V2O5 in P21/m by r²SCAN+U+rVV10 -> volume 14 Å³/atom [observed: V2O5 (Pmmn): volume 12.91 Å³/atom (diffraction)]
lithium nitrate in P6322 by r2SCAN meta-GGA -> ρ_calc 2.26 g/cm³, decomposition energy ΔEd (compound minus competing phases) 55 meV atom⁻¹, cohesive energy 3.95 eV atom⁻¹ [observed: LiNO3 (R-3c): density 2.38 g/cm³ (298 K)]
Fe3IrCd in Cmcm by r2SCAN meta-GGA (remark: the magnetic order is undecided) -> maximum magnetic moment on an individual atom 3.24 μ_B, saturation magnetization 1.50 T, unsigned degree of spin polarisation at EF 19 %, energy of the lowest non-ferromagnetic order relative to the ferromagnetic state 0.0 meV per magnetic atom
scandium fluoride in Pnma, non-spin-polarized by r²SCAN+U -> volume 11 Å³/atom [observed: ScF3 (Pm-3m): volume 16.15 Å³/atom (300 K, diffraction)]
Hf3MoAs6 in Pmc21 by r²SCAN+rVV10 -> ρ_calc 9.80 g/cm³, decomposition energy ΔEd (compound minus competing phases) 45 meV atom⁻¹, electronic density of states at the Fermi level N(EF) 0.19 per eV per atom
AlSbSiO6 in Pna21 by r²SCAN+rVV10 -> ΔHf -2.4 eV atom⁻¹
Sr5O4 in P-3m1 by r2SCAN meta-GGA -> volume 20 Å³/atom
InCrMo2O6 in R3 by r²SCANh -> volume 11 Å³/atom
Ga2TeSe in Cm by r²SCAN+rVV10 -> total magnetic moment per atom 0.0 Bohr magnetons per atom
In4C in I4/mmm by r2SCAN meta-GGA -> volume 26 Å³/atom
Sr2NiGa5Si in Ama2 by r2SCAN meta-GGA -> ΔHf -0.5 eV atom⁻¹
Ba4Sc2Cr4HfV2As2O8 in P4/mmm by r2SCAN meta-GGA -> ρ_calc 6.17 g/cm³, decomposition energy ΔEd (compound minus competing phases) 62 meV atom⁻¹, cohesive energy 5.52 eV atom⁻¹, electronic density of states at the Fermi level N(EF) 0.22 per eV per atom
NdScTe3 in C2/m, non-spin-polarized by r²SCAN+rVV10 -> ΔHf -1.6 eV atom⁻¹
rock-salt cadmium sulphide in Fm-3m by r2SCAN meta-GGA -> ΔHf -0.7 eV atom⁻¹ [observed: CdS (greenockite, P63mc): formation enthalpy -161.9 kJ/mol, or -0.839 eV/atom (298.15 K)]
In3AsS6 in Cm by r²SCAN+rVV10 -> ΔHf -0.6 eV atom⁻¹
K2BaFe6O11 in P4bm by r²SCAN+U -> total magnetic moment per atom 0.0 Bohr magnetons per atom
Sr3YTiO6 in R-3c by r²SCANh -> maximum magnetic moment on an individual atom 0.58 μ_B, saturation magnetization 0.00 T, energy of the lowest non-ferromagnetic order relative to the ferromagnetic state -43 meV per magnetic atom
Sc2Te3 in Fddd, (001) surface by r2SCAN meta-GGA -> IP 5.2 eV
Al3Si in P4/mmm by r2SCAN meta-GGA -> ΔHf 0.2 eV atom⁻¹
Y2Co3 in Cmce by r2SCAN meta-GGA -> calculated band gap 0.0 eV
antimony in Cmce by r²SCAN+D4 -> shear modulus 13 GPa, Young's modulus (Y) 32 GPa [observed: Sb (A7, R-3m): shear modulus 20.7 GPa; Sb (R-3m): Young's modulus 77.9 GPa (as-cast)]
TaVPt6 in P4/mmm by r2SCAN meta-GGA -> ΔHf -0.6 eV atom⁻¹
Heusler TiMnCo2 in Fm-3m by r2SCAN meta-GGA -> volume 12 Å³/atom
manganese ferrite in R-3 by r²SCAN+U -> total magnetic moment per atom 0.0 Bohr magnetons per atom [observed: MnFe2O4 (spinel, Fd-3m): saturation moment per atom 0.714 μB (0 K)]